| compound | space group | theory | remark | computed VBM–CBM gap [eV] | experiment |
|---|---|---|---|---|---|
| TlCuThSe3 | Cmcm | HSE06 hybrid DFT | - | 2.53 | - |
| monoclinic Ag2CdS3SeSn | Pc | HSE06 hybrid DFT | - | 1.41 | - |
| monoclinic C3Ho2Ta2 | C2/m | r2SCAN meta-GGA | 4f levels left out | 0.00 | - |
| monoclinic O3PRb2 | C2/m | HSE06 hybrid DFT | - | 5.53 | - |
| triclinic F4NiSn | P-1 | r2SCAN+U | - | 3.53 | - |
| monoclinic HfO6Pb2Zr | Cm | HSE06 hybrid DFT | - | 3.69 | - |
| Ba4Te2I3 | P-3m1 | vdW-DF-cx | - | 0.00 | - |
| orthorhombic CaTiO3 | Pnma | GW (G₀W₀@r2SCAN) | - | 4.28 | band gap 3.46 eV (orthorhombic perovskite) |
| orthorhombic CuNaSe3Zr | Pnma | DD-RSH-CAM with spin-orbit coupling | - | 1.30 | optical gap 1.0 eV (at an unstated temperature, by diffuse reflectance, on a powder) |
| tetragonal Li2MnSe4Sn | I-4 | HSE06 hybrid DFT | - | 2.54 | Li2MnSe4Sn (orthorhombic): band gap 2.03 eV |
| cubic Ba2O6SbSm | Fm-3m | HSE06 hybrid DFT | 4f levels left out | 5.80 | - |
| tetragonal AgCuGaInTe4 | I-4 | HSEsol | - | 1.11 | - |
| rhombohedral CaO3Sn | R-3 | HSE06 hybrid DFT | - | 4.64 | band gap 4.4 eV (powder, optical absorption) |
| Cu2ZnSiTe2S2 | C2 | HSE06 hybrid DFT | - | 1.63 | - |
| Ba8In8O19 | Cm | HSE06 hybrid DFT | - | 2.57 | - |
| CuMg2GaSe4 | I-4 | DD-r2SCANH with spin-orbit coupling | - | 2.58 | - |
| tetragonal Li2PbS4Si | I-42m | HSE06 hybrid DFT | - | 3.05 | band gap 2.51 eV (tetragonal) |
| MnTaO4 | P21/c | HSE06 hybrid DFT | - | 2.90 | - |
| trigonal C3Nb2Zr | P-3m1 | revTPSS | - | 0.00 | - |
| orthorhombic MgO3Zn2 | Cmc21 | HSE06 hybrid DFT | - | 3.43 | MgO3Zn2 (alloy, P63mc): band gap 3.99 eV (film, optical transmission) |
| triclinic CuGd3O6 | P-1 | r2SCAN+U | - | 0.90 | - |
| monoclinic N3WY | C2/c | HSE06 hybrid DFT | - | 3.38 | - |
| monoclinic Co4MnS8 | C2/m | HSE06 hybrid DFT | - | 0.00 | - |
| SrTl2 | P63/mmc | optB86b-vdW | - | 0.00 | - |